[DFT (r2SCAN)] LiGe in I41/amd, tetragonal: bulk modulus = 49 GPa
[DFT (r2SCAN)] W2TaB(170) slab in Cmcm, orthorhombic: work function = 4.81 eV
[rev-vdW-DF2] Sb2Te in P21/m: net magnetic moment = 0.00 μB/atom
[hybrid DFT (HSE06)] Bi2HfO4F2 in I4/mmm: calculated band gap = 4.06 eV
[r2SCAN, for the best-conducting or the mean polarisation] Sc4Y2SiS5 in Cmmm, orthorhombic (remark: above a zero of ε1 at 1.86 eV that is too damped to count): energy of the lowest plasmon for the best-conducting or the mean polarisation = 11.80 eV
[HSE06+D3] BTe in P63/mmc, hexagonal: volume = 19.5 Å³/atom
[DFT (r2SCAN)] Be4Ti3Si4 in Immm, orthorhombic: density = 3.61 g/cm³, energy above competing phases = 134 meV/atom, cohesive energy = 4.71 eV/atom, states at Fermi level = 0.46 per eV per atom
[hybrid DFT (HSE06)] SnSb2Te4 in P2/m, monoclinic (remark: without spin-orbit coupling): calculated band gap = 0.00 eV
[r2SCAN+rVV10] Bi2PbBa2 in Immm, orthorhombic: formation energy = -0.90 eV/atom
[DFT (r2SCAN)] NiMgPr2O6 in P63mc, hexagonal: volume = 11.4 Å³/atom
[HSE06 with spin-orbit coupling where it matters, at 300 K] Zn2GaPN4 in I-42m: density-of-states mass of the electrons in HSE06 = 0.31 mₑ
[r2SCAN+rVV10] SnBi2S4 in R-3m, rhombohedral: net magnetic moment = 0.00 μB/atom
[DFT (r2SCAN)] platinum(II) sulfide(112) slab in P42/mmc, tetragonal: surface energy = 1.13 J/m2
[r2SCAN+rVV10] In4CoCu11S16 in P-4m2, tetragonal: calculated band gap = 0.00 eV
[Boltzmann equation in PET-MAD, on a structure that the potential relaxed and DFT didn't] SnGa2NaP3 in P63mc, hexagonal, temperature: 300: mean lattice thermal conductivity at 300 K by the Boltzmann equation in a learned potential = 7.21 W/(m K), lattice thermal conductivity in its best direction at 300 K by the Boltzmann equation in a learned potential = 10.07 W/(m K), lattice thermal conductivity in its worst direction at 300 K by the Boltzmann equation in a learned potential = 1.49 W/(m K), ratio of the best direction's lattice thermal conductivity to the worst's at 300 K by the Boltzmann equation in a learned potential = 6.73, mean lattice thermal conductivity with one isotope of each element at 300 K by the Boltzmann equation in a learned potential = 7.62 W/(m K), mean width of the phonons, as a share of their frequency, at 300 K by the Boltzmann equation in a learned potential = 1.21 %
[r2SCAN with the coupling to phonons] PdLiH2 in P4/mmm, tetragonal, spin-orbit: if heavy: Sommerfeld coefficient γ in r2SCAN, with any correction for spin-orbit coupling = 1.39 mJ/(mol K²)
[DFT (r2SCAN)] AlZn12K in Fm-3c, cubic: formation energy = -0.08 eV/atom
[r2SCAN+rVV10] rubidium auride in F-43m, cubic: formation energy = 0.05 eV/atom
[r2SCAN+U] CrFeO3(001) slab in Pna21, orthorhombic (remark: may be polar): surface energy = 1.25 J/m2
[DFT (r2SCAN)] WAlO4 in C2/m, monoclinic, temperature: 300: lattice thermal conductivity along c at 300 K by the Boltzmann equation in r2SCAN = 27.62 W/(m K)
[hybrid DFT (HSE06)] Al2SiO5 in I41/amd: calculated least direct gap = 7.60 eV; vs experiment: Al2SiO5 (Pnma): band gap = 9.1 eV (single crystal, XPS valence edge plus core-level electron energy loss onset)
[DFT (r2SCAN)] VCsSe2 in C2/c, monoclinic: volume = 32.9 Å³/atom
[DFT (r2SCAN)] GaLuCs2O4(1-21) slab in P1, triclinic: surface energy = 0.74 J/m2
[r2SCAN, with independent particles] InNi3Y3Sb2 in Imm2, orthorhombic: film's extinction coefficient k at 365 nm = 1.93, film's refractive index n at 365 nm = 3.10
[DFT (r2SCAN)] Bi4Cu3La3(411) slab in I-43d, cubic: surface energy = 0.95 J/m2
[DFT (r2SCAN)] Zn2Ba3LiSi3 in P-62m, hexagonal, spin-orbit: if heavy: logarithmic mean energy of the phonons that couple in r2SCAN, with any correction for spin-orbit coupling = 16.8 meV, London penetration depth without defects in r2SCAN, with any correction for spin-orbit coupling = 92 nm, coherence length without defects in r2SCAN, with any correction for spin-orbit coupling = 4695 nm, product of λ and the phonons' mean square energy in r2SCAN, with any correction for spin-orbit coupling = 205 meV²
[r2SCAN+rVV10] Ga4(O2)F10 in C2/m: formation energy = -2.52 eV/atom
[r2SCAN+rVV10] Bi2Al4InSb3 in R3m, rhombohedral: formation energy = -0.12 eV/atom
[DFT (r2SCAN)] NaLiYScSeS3 in R3m: shear modulus = 33 GPa, Young's modulus = 81 GPa
[DFT (r2SCAN)] Ag6Mg9Sb8 in F-43m, cubic: net magnetic moment = 0.00 μB/atom
[AMSET without the carriers' screening of phonons (r2SCAN's bands fitted to HSE06's, with spin-orbit coupling)] HgBa2Te3 in Pnma, orthorhombic, temperature: 900, bands: hse06, carriers: holes, doping: 19: Seebeck coefficient with 10¹⁹ holes per cm³ at 900 K by AMSET = 443 μV/K, peak power factor with holes at 900 K by AMSET = 2.3 μW/(cm K²), peak power factor with holes at 900 K by AMSET along the best axis = 4.2 μW/(cm K²), ratio of the best axis's peak power factor with holes at 900 K by AMSET to the worst axis's at that doping = 3.7, peak figure of merit with holes at 900 K for an assumed lattice = 0.19
[AMSET without the carriers' screening of phonons (r2SCAN's bands fitted to HSE06's, with spin-orbit coupling)] Bi4Au3La3 in I-43d, cubic, temperature: 300, bands: hse06, carriers: holes, doping: 19: Seebeck coefficient with 10¹⁹ holes per cm³ at 300 K by AMSET = 418 μV/K, peak power factor with holes at 300 K by AMSET = 81.0 μW/(cm K²), peak power factor with holes at 300 K by AMSET along the best axis = 81.0 μW/(cm K²), ratio of the best axis's peak power factor with holes at 300 K by AMSET to the worst axis's at that doping = 1.0, peak figure of merit with holes at 300 K for an assumed lattice = 1.13